First-principles data

Crystal & Space group & Case & Theory & Mean atomic volume [Å^3/atom] & observed \\
\hline
NbZrO4 & P-4m2 & (001) in-plane biaxial strain of -0.75% & PBEsol & 11 & - \\
cubic perovskite SrNbO3 & Pm-3m & - & BLYP & 14 & SrNbO3 (Pnma): volume 13.07 Å³/atom (diffraction) \\
cesium hexafluorostannate (Cs2SnF6) & Fm-3m & - & PET-MAD-S 1.6+D3(BJ) (machine-learned potential) & 21 & - \\
potassium (K) & Im-3m & - & AM05 & 74 & volume 75.62 Å³/atom (diffraction) \\
Tl2BrI & P4/mmm & - & r2SCAN & 41 & - \\
Sn2S3Se & Pmc2_1 & - & PBE+D3(BJ) & 23 & - \\
In2S & Pn-3m & - & WC & 43 & - \\
PbSi7C8 & P3m1 & at 10 GPa & PET-OMat-S (machine-learned potential) & 11 & - \\